First-principles data

With GGA-PBEsol, we obtain for the (11-20) face of CoNiSi4 [R-3m] (3.8 Å thick film) a workfunction of 4.73 eV. Calculations on the (11-20) face of SrHfSbBi [R3m] (6.4 Å thick film) with GGA-PBEsol yield a workfunction of 3.60 eV. With GGA-PBEsol, we obtain for the (010) face of HfTiSi2 [P21/m] (3.7 Å thick film) a workfunction of 4.22 eV. With GGA-PBEsol, we obtain for the (100) face of Co2HfSi2 [I4/mmm] (7.4 Å thick film) a workfunction of 4.66 eV. With GGA-PBE, we obtain for the (11-20) face of CuGaTe2 [R-3m] (8.1 Å thick film) a workfunction of 4.77 eV. With GGA-PBEsol, we obtain for the (001) face of Pd3B [Pnma] (12.1 Å thick film) a workfunction of 5.05 eV. With GGA-PBEsol, we obtain for a (100) slab of Ti2Mo3 (around 13 Å thick, {211} surface in the parent cubic setting, substitutional Nb on the outermost Ti sites) a workfunction of 3.74 eV. With GGA-PBEsol, we obtain for the (010) face of FeNbO4 [Cmmm] (10.1 Å thick film) (remark: not the ground state) a workfunction of 6.21 eV. Calculations on the (11-20) face of WCr2P3 [P-6m2] (4.7 Å thick film) with GGA-PBE (remark: doubtful) yield a workfunction of 4.80 eV. When Te (A8, P3121) is measured, the work function is 4.73 eV (thermionic). With revPBE, we obtain for the (10-11) face of trigonal Te (5.3 Å thick film) a workfunction of 4.97 eV. With r2SCAN+rVV10, we obtain for the (110) face of NiMg [Pm-3m] (8.5 Å thick film) a workfunction of 3.94 eV. Calculations on the (100) surface of HfWNi4 [C2/m] (15.6 Å film) with GGA-PBEsol yield a workfunction of 4.98 eV. Calculations on the (001) surface of Hf2TiC3 [Immm] (9.6 Å film) with GGA-PBEsol yield a workfunction of 3.36 eV. With RPBE, we obtain for the (10-10) face of delafossite CuInO2 [R-3m] (4.8 Å thick film) a workfunction of 5.36 eV. Calculations on the (001) face of MoPt2 [Immm] (4.2 Å thick film) with GGA-PBE yield a workfunction of 5.62 eV. With GGA-PBEsol, we obtain for the (10-10) surface of Ca3Ag3P2As [P-62m] (12.1 Å film) (remark: doubtful) a workfunction of 2.43 eV. In the lab, VB2 (P6/mmm) shows a work function of 4.03 eV (298 K). With MS2, we obtain for the (11-20) face of AlB2-type VB2 (9.0 Å thick film) a workfunction of 5.15 eV. Calculations on a two-dimensional structure of WMo2SnTe8 [Pm] (N = 2 layers) with PBE+D3(BJ) (remark: doubtful) yield a workfunction of 4.55 eV. With vdW-DF-cx, we obtain for a (001) film of CaBi2 (about 9 Å thick, with Ba for the outermost Ca) a workfunction of 2.82 eV. With r2SCAN meta-GGA, we obtain for the (110) face of CsCl-type LiHg (11.5 Å thick film) a workfunction of 3.69 eV. With GGA-PBE, we obtain for the (110) face of TiRuNiGa [P4mm] (6.5 Å thick film) a workfunction of 4.57 eV. Calculations on the (10-10) face of WMoN2 [P-3m1] (4.9 Å thick film) with GGA-PBEsol yield a workfunction of 4.75 eV. Experiment gives C (graphene, P63/mmc) a work function of 4.5 eV (monolayer, UPS). Calculations on a sheet of C [R-3m] (5 layers) with r2SCAN meta-GGA yield a workfunction of 4.34 eV. Calculations on the (100) face of ThCr2Si2-type LaPd2As2 (12.7 Å thick film) with GGA-PBE yield a workfunction of 3.70 eV.